First-principles data

crystal; space group; system; functional; remark; result; measured
γ-tungsten trioxide; -; -3% [100] uniaxial strain; B3LYP; doubtful; lowest optical phonon at the zone centre (negative if imaginary) 23.46 cm⁻¹; -
RbHgBiBrCl5; P1; -; PBEsol; -; "transverse speed of sound in a polycrystal 1.000 km/s; elastic Debye temperature 103.0 K"; -
ordered Mg0.5Cd0.5SnPAs; No. 1; -; r2SCAN; -; theoretical smallest direct gap 0.893 eV; -
ordered Sn0.25Si0.75; No. 156; -; r2SCAN; -; volume 23.5 Å³/atom; -
Mg5AsP7; Cm; -; PBEsol; -; highest zone-centre vibration of the computed cell 496.2 cm⁻¹; -
AuCs5I4; No. 139; -; r2SCAN+D3(BJ); without LO-TO splitting; highest zone-center phonon 78 cm-1; -
AgCoMg2; No. 123; in the Mg2PtAg lattice; SCAN+rVV10; -; "density of states within about 0.2 eV of the Fermi level 0.274 states/eV per atom; spin polarisation near the Fermi level 10.49 %; largest spin moment on one atom 1.745 μB"; -
NbTaV; Imma; +4.5% shear strain between [100] and [001]; HSE06; -; lowest optical phonon at the zone centre (negative if imaginary) 98.91 cm⁻¹; -
Li2NaH3I2ClBr3; No. 1; -; PBEsol; -; volume 26.5 Å³/atom; -
AcZn2VN4; I-42m; -1% uniaxial strain along [001]; r2SCAN; -; static dielectric constant 21.4; -
NiIr; No. 123; -; r2SCAN; -; "density 16.80 g/cm³; mean distance to the nearest neighbour 2.574 Å; lattice constant a 2.651 Å; lattice constant c 3.528 Å; mean distance from the Ni site to its 12 nearest neighbours 2.600 Å"; -
TlNiSc2; No. 123; -; HSE06; -; formation energy -0.45 eV/atom; -
AlCdSbTe; No. 160; -; r2SCAN; -; volume 32.0 Å³/atom; -
WV3Ta2; No. 166; -; PBEsol; -; volume 15.2 Å³/atom; -
K3AgBr3I; Cm; -; PBEsol; -; static dielectric constant 6.5; -
ordered In0.5Ga0.5N; No. 160; -; LDA; doubtful: the gap is so narrow that the bands may be crossed or inverted; theoretical smallest direct gap 0.134 eV; In0.5Ga0.5N (alloy, wurtzite, P63mc): band gap = 1.75 eV (film, 295 K, optical absorption)